Task: estimate the LAK result for ZrTiSi2 (Pmmm) (at 6 GPa).
Answer: DOS within ~0.2 eV of EF 0.439 states/eV per atom and mean Fermi speed 5.501 10⁵ m/s

Task: estimate the PET-OMat-S (machine-learned potential) result for Ta3Hf3BC5 (Cm).
Answer: average volume per atom 12.0 Å^3/atom

Q: What does DFT (r2SCAN) give for body-centered cubic technetium?
A: The DOS within ~0.2 eV of EF is 1.294 states/eV per atom, the mean Fermi speed is 6.318 10⁵ m/s and the energy relative to fcc is 155.4 meV per atom.

Q: What does hybrid DFT (HSE06) give for NiNaCs2F6 (Fm-3m)?
A: The magnetic moment per atom is 0.10 μB/atom.

Task: estimate the TPSS result for MnTh2N3 (C2/m).
Answer: magnetic moment per atom 0.00 μB/atom

Task: estimate the DFT-PBE result for β-silicon nitride (+2% biaxial strain in the (10-10) plane, other dimensions held).
Answer: direction-averaged hole mass mh (harmonic mean) 1.037 m_0, E_strained − E_unstrained 14.26 meV per atom and mean in-plane stress σ∥ (positive = tensile) 10.50 GPa

Task: estimate the PW91 result for Sn2Ge3SiN8 (Cm) (+2.4% uniaxial strain along [001], other dimensions held).
Answer: direction-averaged hole mass mh (harmonic mean) 0.835 m_0

Task: estimate the SCC-DFTB (tight binding) result for open-framework Si (Si24) (Cmcm) (-1.2% uniaxial strain along [010]).
Answer: direction-averaged hole mass mh (harmonic mean) 0.385 m_0, E_strained − E_unstrained 1.801 meV per atom and σ_uniaxial (tensile > 0) -2.187 GPa
In the lab, unstrained Si (phase not stated) shows a hole mass of 0.16 m_e (smallest effective mass).

Task: estimate the GLLB-SC result for a 2D sheet of MoWS4 (+3% biaxial strain in its plane).
Answer: calculated bandgap 1.71 eV

Task: estimate the PW91 result for C54-titanium disilicide (at 4.5 GPa).
Answer: DOS within ~0.2 eV of EF 0.366 states/eV per atom

Task: estimate the rVV10 result for Mo2TiWTe8 (Pmm2).
Answer: calculated bandgap 0.00 eV

Q: What does vdW-DF-C09 give for HgMnPb2O4 (P4/mmm) (remark: doubtful: it includes the strain energy of another functional's geometry)?
A: The formation energy is -1.23 eV atom⁻¹.

Q: What does DFT (r2SCAN) give for iridium disulfide (P6_3/mmc)?
A: The DOS within ~0.2 eV of EF is 0.751 states/eV per atom.

Q: What does DFT (LDA) give for WMoS2Te2 (P-6m2) (+0.5% uniaxial strain along [0001])?
A: The average volume per atom is 20.2 Å^3/atom.

Task: estimate the PBE0 result for cubic perovskite potassium nickel trifluoride (Pm-3m) (+1.5% biaxial strain in the (001) plane) (remark: not the ground state).
Answer: magnetic moment per atom 0.40 μB/atom

Task: estimate the DFT (LDA) result for MoWB4 (R-3m) (remark: doubtful: it includes the strain energy of another functional's geometry).
Answer: formation energy -0.44 eV atom⁻¹

Task: estimate the PBEsol+D3 result for InGaPAs (Cm) (-1.5% biaxial strain in the (001) plane).
Answer: E_strained − E_unstrained 3.976 meV per atom and mean in-plane stress σ∥ (positive = tensile) -1.802 GPa

Task: estimate the DFT (r2SCAN) result for ZrSi3O8 (P-4m2).
Answer: average volume per atom 19.8 Å^3/atom

Task: estimate the MACE-MPA-0 (machine-learned potential) result for vacancy-ordered double perovskite rubidium hexabromoplatinate (Fm-3m).
Answer: Voigt–Reuss–Hill shear modulus 6.34 GPa, aggregate Young's modulus Y (VRH) 16.14 GPa, second-order elastic constant C11 23.60 GPa, second-order elastic constant C12 5.92 GPa, second-order elastic constant C44 5.06 GPa and νH 0.272

Q: What does DFT-PBEsol give for Ni2FeMn (Cmmm)?
A: The cell parameter a is 4.941 Å, the lattice parameter b is 7.085 Å, the unit cell dimension c is 2.471 Å, the ρ_calc is 8.759 g/cm^3, the mean distance to the closest neighbouring atom is 2.471 Å and the distance from manganese to the closest atom in its first coordination shell is 2.471 Å.

Task: estimate the DFT-PBE result for Co4B3 (C2/c).
Answer: DOS within ~0.4 eV of EF 0.945 states/eV per atom, spin polarisation near the Fermi level -25.31 % and maximum local spin moment 0.331 Bohr magnetons

Q: What does HSE06@PBE give for HZO (P2_1/c)?
A: The calculated lowest direct band-gap energy E_dir is 5.646 eV.

Task: estimate the PET-MAD-S 1.6 (machine-learned potential) result for ZrN (P63/mmc).
Answer: average volume per atom 12.0 Å^3/atom
In the lab, ZrN (Fm-3m) shows a volume of 11.99 Å³/atom (diffraction).

Q: What does DFT (r2SCAN) give for LuScSi2O7 (C2) (+1.2% biaxial strain in the (100) plane)?
A: The average volume per atom is 12.1 Å^3/atom.